Calculations on LaReO4F2 [P21/c] with r2SCAN+rVV10 yield a net spin moment of 0.00 μ_B/atom. Calculations on the (101̄4) facet of rhombohedral MgSi₂C₂ [R3̄m] with r²SCAN yield a surface formation energy of 1.81 J/m^2. With r2SCAN+rVV10, we obtain for LiZn3InS5 [P1] a ρ_calc of 3.88 g/cc, a signed distance to the hull of all other phases (positive above) of 20 meV/atom and an atomisation energy per atom of 3.48 eV per atom. Calculations on cubic Ti₆PdGe [Pm3̄] with r²SCAN yield a calculated band gap of 0.00 eV. With r²SCAN, we obtain for tetragonal Ba₂CdS₂F₂ [P4₂/nmc] an E_f of -2.71 eV per atom. Calculations on hydrogen at an interstitial site (Hᵢ) in tetragonal Cd₃TeI₄ [I4̄m2] with the study of a defect (r2SCAN+rVV10, against HSE06's band edges) yield a defect formation energy at mid-gap under the most favorable growth conditions of 1.91 eV. Calculations on cubic Co₁₃Ni₁₆ [I4̄3m] with r²SCAN yield a modulus of rigidity of 65 GPa and a Young's modulus E of 176 GPa. With r2SCAN+rVV10, we obtain for orthorhombic HoErB₈ [Cmmm] a compression modulus of 190 GPa. With PBE0, we obtain for CaLuHfO3N [Pnma] a calculated band gap of 4.75 eV. With r²SCAN, we obtain for the (109) facet of tetragonal FeCo₂Pd₃ [P4/mmm] a work function of 4.97 eV. With r²SCAN, we obtain for tetragonal ZrTiSi [P4/nmm] a compression modulus of 137 GPa. With QSGW with the vertex, we obtain for triclinic Zn₂Be₈Se₇S₃ [P1] a quasiparticle band gap from QSGW including vertex corrections of 5.09 eV and a vertex-corrected QSGW direct band gap of 5.28 eV. Calculations on the (010) surface of Ac2Ni2Ga [Immm] (no spin) with r²SCAN yield a work function of 3.23 eV. With r²SCAN, we obtain for the (0001) facet of rhombohedral Li₈ThO₆ [R3̄] an IP of 4.06 eV. With HSE, we obtain for rhombohedral PbBi₂O₄ [R3̄m] a calculated band gap of 2.99 eV. With HSEsol, we obtain for Be2B2O5 [P21] a calculated direct band gap of 10.51 eV, a ρ_calc of 3.18 g/cc and a signed distance to the hull of all other phases (positive above) of 35 meV/atom. With r²SCAN, we obtain for CuAl2-type Fe₂B a cell volume per atom of 9.1 Å³/atom. Measurements on Fe2B (I4/mcm) find a volume of 9.24 Å³/atom (diffraction). With r²SCAN, we obtain for CaTh4Ge5 [I4/m] a compression modulus of 76 GPa. With r²SCAN, we obtain for Hg2Ru2O7 [Fd-3m] a calculated band gap of 0.08 eV. Calculations on the (112) facet of orthorhombic K₂Li₂CuGaSe₄ [Ibam] with r²SCAN yield a surface formation energy of 0.36 J/m^2. With r2SCAN+rVV10, we obtain for monoclinic Ba₂₀OTe₁₉ [Cc] a ρ_calc of 5.03 g/cc, a signed distance to the hull of all other phases (positive above) of 35 meV/atom and an atomisation energy per atom of 4.49 eV per atom. Calculations on TaAg6Al2 [I4/mmm] with r²SCAN yield a net spin moment of 0.00 μ_B/atom. Calculations on the (010) facet of wolframite-type MnMoO₄ with r2SCAN+U yield a surface formation energy of 0.48 J/m^2. Calculations on tetragonal Sm₂FeRh₅B₂ [P4/mbm] with r²SCAN (remark: 4f moments left out) yield a net spin moment of 0.45 μ_B/atom.